PBEsol on HSE06 bands with spin–orbit coupling predicts that BAl2As3 [P3m1] has an electron mobility at 300 K (mean over directions) of 1556 cm²/(V s), an electron mobility at 300 K (in the basal plane) of 2003 cm²/(V s), an electron mobility at 300 K (along c) of 662.9 cm²/(V s), a hole mobility at 300 K (mean over directions) of 448.2 cm²/(V s), a hole mobility at 300 K (in the basal plane) of 599.7 cm²/(V s) and a hole mobility at 300 K (along c) of 145.2 cm²/(V s).

PBEsol on HSE06 bands with spin–orbit coupling gives Al2InP2N [I-4m2] an electron mobility at 300 K (mean over directions) of 1675 cm²/(V s), an electron mobility at 300 K (in the basal plane) of 1393 cm²/(V s), an electron mobility at 300 K (along c) of 2239 cm²/(V s), a hole mobility at 300 K (mean over directions) of 117.2 cm²/(V s), a hole mobility at 300 K (in the basal plane) of 141.8 cm²/(V s) and a hole mobility at 300 K (along c) of 68.02 cm²/(V s).

PBEsol on HSE06 bands with spin–orbit coupling predicts that AlB3N4 [P-4m2] (biaxially strained by +3.6% in the (001) plane) has an electron mobility at 300 K (mean over directions) of 544.3 cm²/(V s), an electron mobility at 300 K (in the strained plane, on average) of 629.0 cm²/(V s), an electron mobility at 300 K (normal to the strained plane) of 374.8 cm²/(V s), a hole mobility at 300 K (mean over directions) of 82.39 cm²/(V s), a hole mobility at 300 K (in the strained plane, on average) of 69.48 cm²/(V s) and a hole mobility at 300 K (normal to the strained plane) of 108.2 cm²/(V s).

PBEsol on HSE06 bands with spin–orbit coupling gives Ca3Sb2 [P-3m1] an electron mobility at 300 K (mean over directions) of 99.92 cm²/(V s), an electron mobility at 300 K (in the basal plane) of 90.38 cm²/(V s), an electron mobility at 300 K (along c) of 119.0 cm²/(V s), a hole mobility at 300 K (mean over directions) of 122.8 cm²/(V s), a hole mobility at 300 K (in the basal plane) of 74.94 cm²/(V s) and a hole mobility at 300 K (along c) of 218.4 cm²/(V s).

PBEsol on HSE06 bands with spin–orbit coupling predicts that BaSrAuSb [F-43m] has an electron mobility at 300 K (mean over directions) of 355.7 cm²/(V s) and a hole mobility at 300 K (mean over directions) of 161.3 cm²/(V s).

PBEsol on HSE06 bands with spin–orbit coupling predicts that Al2CS [P-4m2] (under +4.5% shear between [001] and [110]) has an electron mobility at 300 K (mean over directions) of 778.8 cm²/(V s) and a hole mobility at 300 K (mean over directions) of 157.9 cm²/(V s).

PBEsol on HSE06 bands with spin–orbit coupling predicts that Mg2ZnO3 [Immm] (+1.6% uniaxial strain along [001]) has an electron mobility at 300 K (mean over directions) of 227.8 cm²/(V s), an electron mobility at 300 K (along the stress) of 234.6 cm²/(V s) and an electron mobility at 300 K (across the stress, on average) of 224.4 cm²/(V s).

PBEsol on HSE06 bands with spin–orbit coupling predicts that Mg3BN3 [P4/mmm] has an electron mobility at 300 K (mean over directions) of 177.1 cm²/(V s), an electron mobility at 300 K (in the basal plane) of 213.4 cm²/(V s), an electron mobility at 300 K (along c) of 104.6 cm²/(V s), an electron mobility at 300 K (in the strained plane, on average) of 213.4 cm²/(V s) and an electron mobility at 300 K (normal to the strained plane) of 104.6 cm²/(V s).

PBEsol on HSE06 bands with spin–orbit coupling gives SiGe [P-6m2] (biaxially strained by +1% in the (0001) plane) an electron mobility at 300 K (mean over directions) of 232.5 cm²/(V s), an electron mobility at 300 K (in the strained plane, on average) of 299.0 cm²/(V s), an electron mobility at 300 K (normal to the strained plane) of 99.67 cm²/(V s) and a hole mobility at 300 K (normal to the strained plane) of 1707 cm²/(V s).

PBEsol on HSE06 bands with spin–orbit coupling gives NaGeP [R3m] an electron mobility at 300 K (mean over directions) of 225.1 cm²/(V s), an electron mobility at 300 K (in the basal plane) of 275.9 cm²/(V s), an electron mobility at 300 K (along c) of 123.6 cm²/(V s), a hole mobility at 300 K (mean over directions) of 34.76 cm²/(V s), a hole mobility at 300 K (in the basal plane) of 5.381 cm²/(V s) and a hole mobility at 300 K (along c) of 93.52 cm²/(V s).

PBEsol on HSE06 bands with spin–orbit coupling gives CdMgTe2 [P-4m2] (biaxially strained by +1.2% in the (001) plane) an electron mobility at 300 K (mean over directions) of 541.5 cm²/(V s), an electron mobility at 300 K (in the strained plane, on average) of 550.7 cm²/(V s), an electron mobility at 300 K (normal to the strained plane) of 523.2 cm²/(V s), a hole mobility at 300 K (mean over directions) of 47.77 cm²/(V s), a hole mobility at 300 K (in the strained plane, on average) of 45.17 cm²/(V s) and a hole mobility at 300 K (normal to the strained plane) of 52.96 cm²/(V s).

PBEsol on HSE06 bands with spin–orbit coupling predicts that MgInGaO4 [R3m] (-1% biaxial strain in the (0001) plane) has an electron mobility at 300 K (mean over directions) of 248.8 cm²/(V s), an electron mobility at 300 K (in the strained plane, on average) of 270.4 cm²/(V s) and an electron mobility at 300 K (normal to the strained plane) of 205.4 cm²/(V s).

PBEsol on HSE06 bands with spin–orbit coupling predicts that SnSiO4 [Cmmm] (biaxially strained by +2% in the (010) plane) has an electron mobility at 300 K (mean over directions) of 378.3 cm²/(V s), an electron mobility at 300 K (in the strained plane, on average) of 399.9 cm²/(V s) and an electron mobility at 300 K (normal to the strained plane) of 335.3 cm²/(V s).

PBEsol on HSE06 bands with spin–orbit coupling gives ZnMg3O4 [P4/mmm] (-1.5% strain applied along the [100] axis) an electron mobility at 300 K (mean over directions) of 252.3 cm²/(V s), an electron mobility at 300 K (along the stress) of 265.1 cm²/(V s) and an electron mobility at 300 K (across the stress, on average) of 245.9 cm²/(V s).

PBEsol on HSE06 bands with spin–orbit coupling gives rhombohedral BS an electron mobility at 300 K (mean over directions) of 162.2 cm²/(V s), an electron mobility at 300 K (in the basal plane) of 199.7 cm²/(V s), an electron mobility at 300 K (along c) of 87.32 cm²/(V s), a hole mobility at 300 K (mean over directions) of 167.1 cm²/(V s), a hole mobility at 300 K (in the basal plane) of 92.68 cm²/(V s) and a hole mobility at 300 K (along c) of 316.0 cm²/(V s).

PBEsol on HSE06 bands with spin–orbit coupling gives SnSi2Ge3 [I-4m2] (+1% uniaxial strain along [001]) an electron mobility at 300 K (mean over directions) of 461.8 cm²/(V s), an electron mobility at 300 K (along the stress) of 87.69 cm²/(V s), an electron mobility at 300 K (across the stress, on average) of 648.8 cm²/(V s), a hole mobility at 300 K (mean over directions) of 5084 cm²/(V s), a hole mobility at 300 K (along the stress) of 4426 cm²/(V s) and a hole mobility at 300 K (across the stress, on average) of 5413 cm²/(V s).

PBEsol on HSE06 bands with spin–orbit coupling predicts that SnOsBe [I4mm] has an electron mobility at 300 K (mean over directions) of 147.3 cm²/(V s), an electron mobility at 300 K (in the basal plane) of 133.9 cm²/(V s), an electron mobility at 300 K (along c) of 174.0 cm²/(V s), a hole mobility at 300 K (mean over directions) of 819.7 cm²/(V s), a hole mobility at 300 K (in the basal plane) of 604.6 cm²/(V s) and a hole mobility at 300 K (along c) of 1250 cm²/(V s).

PBEsol on HSE06 bands with spin–orbit coupling gives Zn3SSe2 [P3m1] an electron mobility at 300 K (mean over directions) of 579.2 cm²/(V s), an electron mobility at 300 K (in the basal plane) of 579.1 cm²/(V s), an electron mobility at 300 K (along c) of 579.6 cm²/(V s), a hole mobility at 300 K (mean over directions) of 75.91 cm²/(V s), a hole mobility at 300 K (in the basal plane) of 101.9 cm²/(V s) and a hole mobility at 300 K (along c) of 23.94 cm²/(V s).

PBEsol on HSE06 bands with spin–orbit coupling predicts that Al3InP4 [P-43m] has an electron mobility at 300 K (mean over directions) of 247.5 cm²/(V s) and a hole mobility at 300 K (mean over directions) of 83.15 cm²/(V s).

PBEsol on HSE06 bands with spin–orbit coupling gives MoN2 [P-6m2] (at 4 GPa) an electron mobility at 300 K (mean over directions) of 859.6 cm²/(V s), an electron mobility at 300 K (in the basal plane) of 1000 cm²/(V s), an electron mobility at 300 K (along c) of 577.9 cm²/(V s), a hole mobility at 300 K (mean over directions) of 3132 cm²/(V s), a hole mobility at 300 K (in the basal plane) of 2026 cm²/(V s) and a hole mobility at 300 K (along c) of 5342 cm²/(V s).

PBEsol on HSE06 bands with spin–orbit coupling predicts that Ga2Al2N3P [Cmm2] has an electron mobility at 300 K (mean over directions) of 872.0 cm²/(V s) and a hole mobility at 300 K (mean over directions) of 115.8 cm²/(V s).

PBEsol on HSE06 bands with spin–orbit coupling gives Li2NaP [Fm-3m] an electron mobility at 300 K (mean over directions) of 142.4 cm²/(V s) and a hole mobility at 300 K (mean over directions) of 43.50 cm²/(V s).

In the lab, ZnSe (F-43m) shows a hole mobility of 28 cm²/(V s) (300 K, undoped). In the lab, unstrained ZnSe (phase not stated) shows an electron mobility of 530 cm²/(V s) (300 K, zincblende and wurtzite not distinguished). PBEsol on HSE06 bands with spin–orbit coupling gives hexagonal ZnSe (under +1.8% shear between [11-20] and [1-100]) an electron mobility at 300 K (mean over directions) of 745.6 cm²/(V s) and a hole mobility at 300 K (mean over directions) of 71.16 cm²/(V s).

Experiment gives Al0.5Ga0.5N (alloy, P63mc) an electron mobility of 74 cm²/(V s) (film, 4.4e+18 carriers per cm³, n-type, Si-In co-doped) and an electron mobility of 33.6 cm²/(V s) (film, doped, 1.4e+18 carriers per cm³, 295 K, Hall mobility, van der Pauw Hall effect). Experiment gives Al0.5Ga0.5N (alloy, wurtzite, P63mc) a hole mobility of 2.7 cm²/(V s) (film, 2.2e+17 carriers per cm³, p-type, Mg-doped, on AlN/sapphire template). PBEsol on HSE06 bands with spin–orbit coupling gives GaAlN2 [R3m] (at 4 GPa) an electron mobility at 300 K (mean over directions) of 1320 cm²/(V s), an electron mobility at 300 K (in the basal plane) of 1305 cm²/(V s), an electron mobility at 300 K (along c) of 1351 cm²/(V s), a hole mobility at 300 K (mean over directions) of 66.58 cm²/(V s), a hole mobility at 300 K (in the basal plane) of 91.18 cm²/(V s) and a hole mobility at 300 K (along c) of 17.37 cm²/(V s).

In experiments on CdS (phase not stated), the electron mobility is 350 cm²/(V s) (300 K, zincblende and wurtzite not distinguished). PBEsol on HSE06 bands with spin–orbit coupling gives rock salt CdS (remark: doubtful: the k-mesh, or the interpolation on it, may be too coarse) an electron mobility at 300 K (mean over directions) of 194.4 cm²/(V s), an electron mobility at 300 K (along the stress) of 194.4 cm²/(V s) and an electron mobility at 300 K (across the stress, on average) of 194.4 cm²/(V s).

PBEsol on HSE06 bands with spin–orbit coupling gives SrBaTe2 [R-3m] an electron mobility at 300 K (mean over directions) of 56.34 cm²/(V s), an electron mobility at 300 K (in the basal plane) of 56.11 cm²/(V s), an electron mobility at 300 K (along c) of 56.80 cm²/(V s), a hole mobility at 300 K (mean over directions) of 40.04 cm²/(V s), a hole mobility at 300 K (in the basal plane) of 39.10 cm²/(V s) and a hole mobility at 300 K (along c) of 41.93 cm²/(V s).

PBEsol on HSE06 bands with spin–orbit coupling predicts that CdLiCsSe2 [I-4m2] has an electron mobility at 300 K (mean over directions) of 125.0 cm²/(V s), an electron mobility at 300 K (in the basal plane) of 130.2 cm²/(V s) and an electron mobility at 300 K (along c) of 114.7 cm²/(V s).

PBEsol on HSE06 bands with spin–orbit coupling predicts that anti-K2NiF4-type Ca4P2O has an electron mobility at 300 K (mean over directions) of 88.76 cm²/(V s), an electron mobility at 300 K (in the basal plane) of 110.4 cm²/(V s) and an electron mobility at 300 K (along c) of 45.45 cm²/(V s).

PBEsol on HSE06 bands with spin–orbit coupling gives BeCaAsH [P3m1] an electron mobility at 300 K (mean over directions) of 77.93 cm²/(V s), an electron mobility at 300 K (in the basal plane) of 93.37 cm²/(V s), an electron mobility at 300 K (along c) of 47.04 cm²/(V s) and a hole mobility at 300 K (along c) of 111.9 cm²/(V s).

In the lab, ZnTe (F-43m) shows a hole mobility of 100 cm²/(V s) (300 K, p-type). In the lab, unstrained ZnTe (zincblende, F-43m) shows an electron mobility of 340 cm²/(V s) (300 K, intrinsic). PBEsol on HSE06 bands with spin–orbit coupling gives wurtzite ZnTe [P63mc] (-1.2% biaxial strain in the (0001) plane) an electron mobility at 300 K (mean over directions) of 1223 cm²/(V s), an electron mobility at 300 K (in the strained plane, on average) of 1127 cm²/(V s), an electron mobility at 300 K (normal to the strained plane) of 1415 cm²/(V s), a hole mobility at 300 K (mean over directions) of 213.9 cm²/(V s), a hole mobility at 300 K (in the strained plane, on average) of 269.1 cm²/(V s) and a hole mobility at 300 K (normal to the strained plane) of 103.5 cm²/(V s).

PBEsol on HSE06 bands with spin–orbit coupling predicts that Mg4SSe3 [Pm-3m] (-1.5% uniaxial strain along [001]) has an electron mobility at 300 K (mean over directions) of 119.6 cm²/(V s), an electron mobility at 300 K (along the stress) of 115.4 cm²/(V s) and an electron mobility at 300 K (across the stress, on average) of 121.8 cm²/(V s).

PBEsol on HSE06 bands with spin–orbit coupling predicts that chalcopyrite BeGeN2 (biaxially strained by +0.8% in the (001) plane) has an electron mobility at 300 K (mean over directions) of 615.3 cm²/(V s), an electron mobility at 300 K (in the strained plane, on average) of 738.2 cm²/(V s), an electron mobility at 300 K (normal to the strained plane) of 369.6 cm²/(V s), a hole mobility at 300 K (mean over directions) of 95.43 cm²/(V s), a hole mobility at 300 K (in the strained plane, on average) of 96.22 cm²/(V s) and a hole mobility at 300 K (normal to the strained plane) of 93.87 cm²/(V s).